Simulation summary

pyrochlore Lu2O7V2 [Fd-3m, no. 227]
functional: r²SCAN+U
magnetic moment per atom: 0.18 μ_B/atom
observed: net moment = 0.176 μB/atom (at 5 K, by magnetisation measurements, on a polycrystal)

Sb2SrZn2 [P-3m1, no. 164]
functional: DFT-r2SCAN
magnetic moment per atom: 0.00 μ_B/atom

CaZn2Si2 [C2/m]
functional: r²SCAN+rVV10
magnetic moment per atom: 0.00 μ_B/atom

Hg3STe2 [Cc, no. 9]
functional: r²SCAN+rVV10
magnetic moment per atom: 0.00 μ_B/atom

Mo3Ta5 [Im-3m, no. 229]
functional: DFT-r2SCAN
magnetic moment per atom: 0.00 μ_B/atom

AsBi3Te6 [R3m, no. 160]
functional: vdW-DF-cx
magnetic moment per atom: 0.00 μ_B/atom

Al3GaN4 [Pm, no. 6]
functional: DFT-HSE06
magnetic moment per atom: 0.00 μ_B/atom

CdMg2Te5Zn2 [C2, no. 5]
functional: r²SCAN+rVV10
magnetic moment per atom: 0.00 μ_B/atom

Cu3La4Pt [Pmm2, no. 25]
functional: DFT-r2SCAN
remark: the magnetic order is undecided
magnetic moment per atom: 0.03 μ_B/atom

NdRbTe4 [P4/nbm, no. 125]
functional: r²SCAN+rVV10
remark: 4f moments left out
magnetic moment per atom: 0.00 μ_B/atom

MgP4Si2Zn [I-4, no. 82]
functional: DFT-r2SCAN
magnetic moment per atom: 0.00 μ_B/atom

In3PSSe2 [Cm, no. 8]
functional: r²SCAN+rVV10
magnetic moment per atom: 0.00 μ_B/atom